First-principles data

Formula & Space group & Case & Method & Remark & Result & measured \\
\hline
RbMnS$_{2}$O$_{8}$ & C2/m, #12 & - & r2SCAN+SOC & - & Mn orbital magnetic moment (spin quantization axis along [1 −0.03 0.33]) -0.026 μB; Mn orbital magnetic moment (spin quantization axis along [−0.26 0.18 1]) -0.004 μB & - \\
GaOsThY & Amm2, #38 & 189Os Mössbauer spectroscopy & r2SCAN meta-GGA & - & eQV_zz(Os) -24.79 mm/s; V$_{zz}$(Os) -34.8 ×10²¹ V/m²; electric field gradient asymmetry η at the osmium nucleus 0.19 & - \\
BaNi2(PO4)2 & R-3 & - & GW (G0W0@r2SCAN) & - & computed E$_{g}$ 5.65 eV & - \\
VCsSe$_{2}$S & P$\bar{1}$, #2 & - & r2SCAN+rVV10 shifted to the HSE06 gap & - & 589 nm refractive index for polarization 31° off the c-axis 2.71; 589 nm refractive index along an indicatrix axis inclined at 5° to b 3.43; refractive index at 589 nm nearly parallel to a* 3.63 & - \\
post-perovskite MgGeO3 & Cmcm & interstitial Ge, in the growth that favours it most & r2SCAN with HSE06 band edges & - & defect formation energy of the +4 charge state for E$_{F}$ at the valence band edge -5.26 eV; defect formation energy of the +3 charge state for E$_{F}$ at the valence band edge -2.51 eV; defect formation energy of the +2 charge state for E$_{F}$ at the valence band edge -0.40 eV & - \\
P63/mmc MoTe2(0001) on Fm-3m PbS(100) & - & - & r2SCAN+rVV10 with HSE06 band edges & this method missed its lab check & conduction-band edge of MoTe$_{2}$ above that of PbS 0.30 eV & - \\
IrNi$_{2}$Ti & P4/mmm, #123 & - & r2SCAN meta-GGA & - & spin-wave stiffness constant D 1080 meV Å²; exchange stiffness 5.5 pJ/m & - \\
KVP2S7 & C2 & - & r2SCAN meta-GGA & - & √⟨u²⟩ per Cartesian component for K at 0 K 0.089 Å; √⟨u²⟩ per Cartesian component for V at 0 K 0.049 Å; √⟨u²⟩ per Cartesian component for P at 0 K 0.050 Å; √⟨u²⟩ per Cartesian component for S at 0 K 0.060 Å & - \\
M-type TaLuO$_{4}$ & - & tantalum self-interstitial, in the growth that favours it most & r2SCAN with HSE06 band edges & - & formation energy (E$_{F}$ = E$_{g}$/2) 1.23 eV & - \\
AuAs$_{2}$ & Pnnm, #58 & - & r2SCAN meta-GGA & - & V$_{zz}$(Au) -5.68 ×10²¹ V/m²; electric field gradient asymmetry η at the gold nucleus 0.54; modulus of the gold nuclear quadrupole coupling e²Qq/h 75.1 MHz; highest nuclear quadrupole resonance frequency of gold 39.4 MHz & - \\
RhSbP & P21/c & - & GW (G0W0@r2SCAN) & - & computed E$_{g}$ 0.69 eV & - \\
PaMnCu$_{2}$O$_{6}$ & P1, #1 & - & r2SCAN meta-GGA & - & critical temperature for antiferromagnetic order 98 K; MFA critical temperature T$_{c}$ 171 K; Weiss temperature θ$_{W}$ -38 K; magnon bandwidth W 122 meV; maximum magnon propagation speed 5.1 km/s; slowest magnon speed 1.8 km/s & - \\
CuP$_{2}$ & P2$_{1}$/c, #14 & on the r2SCAN structure & G0W0@HSE06 & - & computed E$_{g}$ 1.62 eV & band gap 1.51 eV (optical absorption edge at room temperature) \\
IrCo$_{2}$Fe & P4/mmm, #123 & - & r2SCAN+SOC & - & magnetic anisotropy energy density 3.24 MJ/m³; anisotropy energy E$_{ani}$ 0.33 meV per magnetic atom; μ₀H_a 4.3 T; magnetic hardness parameter √(K/(μ₀M_s²)) 1.08; BH_max limit 699 kJ/m³ & - \\
AuMoTiHf & P4mm, #99 & - & r2SCAN meta-GGA & - & V$_{zz}$(Au) -25.2 ×10²¹ V/m²; electric field gradient asymmetry η at the gold nucleus 0.00; modulus of the gold nuclear quadrupole coupling e²Qq/h 333 MHz; highest nuclear quadrupole resonance frequency of gold 166 MHz & - \\
Ni$_{9}$Mn$_{2}$Cr & P4/mmm, #123 & - & r2SCAN+SOC & - & orbital magnetic moment of chromium with spins along c 0.009 μB; orbital magnetic moment of manganese with spins along c 0.013 μB; local orbital moment on Cr for spin quantisation along the a axis 0.009 μB; local orbital moment on Mn for spin quantisation along the a axis 0.013 μB & - \\
Sr2ZnO3 & Pnma & holes & HSE06+SOC & - & peak τ-scaled power factor σS²/τ at 300 K 10 ×10¹⁰ W/(m K² s); peak τ-scaled power factor σS²/τ at 600 K 19 ×10¹⁰ W/(m K² s) & - \\
CaPdPt2 & R-3m & - & r2SCAN meta-GGA & - & V$_{zz}$(Pt) -19.3 ×10²¹ V/m²; electric field gradient asymmetry η at the platinum nucleus 0.64 & - \\
serrabrancaite (MnPO$_{4}$·H$_{2}$O) & - & - & r2SCAN+U & - & √⟨u²⟩ per Cartesian component for Mn at 298 K 0.073 Å; √⟨u²⟩ per Cartesian component for H at 298 K 0.159 Å; √⟨u²⟩ per Cartesian component for P at 298 K 0.070 Å; √⟨u²⟩ per Cartesian component for O at 298 K 0.095 Å & - \\
half-Heusler RhTiSb & F$\bar{4}$3m, #216 & free holes & HSE06+SOC & - & Seebeck coefficient at 300 K and a carrier concentration of 1e+18 cm⁻³ 592 μV/K; Seebeck coefficient at 300 K and a carrier concentration of 1e+19 cm⁻³ 395 μV/K; Seebeck coefficient at 300 K and a carrier concentration of 1e+20 cm⁻³ 210 μV/K; Seebeck coefficient at 300 K and a carrier concentration of 1e+21 cm⁻³ 76 μV/K & - \\
Ir$_{9}$RuCo$_{2}$ & P4/mmm, #123 & - & r2SCAN+SOC & - & local orbital moment on Co for spin quantisation along the a axis 0.077 μB; orbital magnetic moment of cobalt with spins along c 0.062 μB; orbital magnetic moment of ruthenium with spins along c 0.007 μB & - \\
Fe(NO$_{3}$)$_{3}$·5H$_{2}$O & P$\bar{1}$, #2 & - & r2SCAN+SOC & - & magnetic anisotropy energy density 0.023 MJ/m³; anisotropy energy E$_{ani}$ 0.036 meV per magnetic atom & - \\
Zn$_{4}$Mg$_{4}$Ba$_{3}$ & I$\bar{4}$3m, #217 & - & r2SCAN meta-GGA & - & atomization energy per atom 1.81 eV per atom; electronic density of states at the Fermi level N(E$_{F}$) 0.83 per eV per atom; unrenormalized Sommerfeld coefficient γ$_{0}$ 21.6 mJ/(mol K²); mass per unit volume 3.97 g/cm3 & - \\
CaLi$_{2}$GeO$_{4}$ & I$\bar{4}$2m, #121 & antimony on the germanium site, in the growth that favours it most & r2SCAN with HSE06 band edges & - & defect formation energy of the +1 charge state for E$_{F}$ at the valence band edge -2.26 eV; defect formation energy of the 0 charge state for E$_{F}$ at the valence band edge 2.16 eV; defect formation energy of the -1 charge state for E$_{F}$ at the valence band edge 6.16 eV & - \\